Calculated properties

| crystal | symmetry | case | functional | atomic volume [Å3/atom] | measured |
|---|---|---|---|---|---|
| monoclinic F<sub>7</sub>YZr | P2<sub>1</sub> | - | r2SCAN | 15.5 | - |
| tetragonal Al<sub>6</sub>Fe<sub>5</sub> | I4/mmm | - | r2SCAN | 12.3 | - |
| hexagonal LiNbO<sub>2</sub> | P6<sub>3</sub>/mmc | - | r2SCAN | 9.5 | volume 9.66 Å³/atom (diffraction) |
| triclinic Ca<sub>4</sub>N<sub>4</sub>Zr | P-1 | - | r²SCAN+rVV10 | 16.8 | - |
| triclinic CaPO<sub>3</sub>F·2H<sub>2</sub>O | P-1 | - | HSE06+D3 | 9.9 | volume 10.41 Å³/atom (diffraction) |
| defect chalcopyrite Ga<sub>2</sub>Se<sub>4</sub>Zn | I-4 | - | r2SCAN | 24.2 | - |
| orthorhombic LiORb | Pnma | - | HSE06 | 17.1 | volume 17.11 Å³/atom (diffraction) |
| TaOs3 | Pm-3m | - | r2SCAN | 14.9 | - |
| rhombohedral BiScTe<sub>3</sub> | R3m | - | r²SCAN+rVV10 | 32.3 | - |
| Re3Co | P63/mmc | - | r2SCAN | 13.5 | - |
| 211 MAX phase AlCV<sub>2</sub> | - | - | MS2 | 11.8 | - |
| tetragonal Ag<sub>2</sub>BGaO<sub>4</sub> | I-4 | - | r2SCAN | 11.2 | - |
| cubic antiperovskite ClNa<sub>3</sub>O | - | - | r2SCAN | 17.8 | volume 18.18 Å³/atom (diffraction) |
| bcc F<sub>6</sub>Se | Im-3m | - | r²SCAN+rVV10 | 15.1 | - |
| orthorhombic BiHf<sub>2</sub>NaO<sub>6</sub> | Imm2 | - | HSE06 | 13.2 | - |
| orthorhombic Ni<sub>4</sub>ScSi | Cmmm | - | r2SCAN | 12.5 | - |
| orthorhombic Co<sub>5</sub>GaMn<sub>6</sub> | Pmmm | - | r2SCAN | 11.9 | - |
| monoclinic MgMnNa<sub>2</sub>O<sub>4</sub> | P2/m | - | r²SCAN+U | 10.1 | - |
| La2CuAu2 | C2/m | - | r2SCAN | 24.7 | - |
| orthorhombic PbSe<sub>2</sub>Tl | Cmcm | - | r²SCAN+rVV10 | 30.2 | - |
| orthorhombic CoFeLa | Imma | - | r2SCAN | 17.3 | - |
| rhombohedral BiSe<sub>2</sub>Tl | R-3m | - | r²SCAN+rVV10 | 29.5 | - |
| ScMoO2 | C2/c | - | r²SCAN+U | 14.0 | - |
| tetragonal Ga<sub>2</sub>O<sub>6</sub>Sr<sub>3</sub> | I4/mmm | - | r²SCAN0 | 13.3 | - |
| FeB-type SiTi | Pnma | NSP calculation | r2SCAN | 14.7 | - |
| trigonal Co<sub>2</sub>Ga<sub>3</sub> | P-3m1 | - | r2SCAN | 13.5 | - |
| orthorhombic Ag<sub>2</sub>O<sub>3</sub>Si | P2<sub>1</sub>2<sub>1</sub>2<sub>1</sub> | - | r²SCAN+rVV10 | 13.2 | volume 13.35 Å³/atom (diffraction) |
| rhombohedral GeO<sub>3</sub>Ti | R-3 | - | HSE06+D3 | 13.4 | - |
| chalcopyrite BeN<sub>2</sub>Sn | - | - | r2SCAN | 11.0 | - |
| B1 CTh | - | - | PBEsol | 18.6 | - |
| monoclinic AlLiNi<sub>3</sub>O<sub>5</sub> | C2/m | - | HSE06 | 8.7 | - |
| trigonal Co<sub>2</sub>Ga<sub>3</sub>Mn | P-3m1 | - | r2SCAN | 12.5 | - |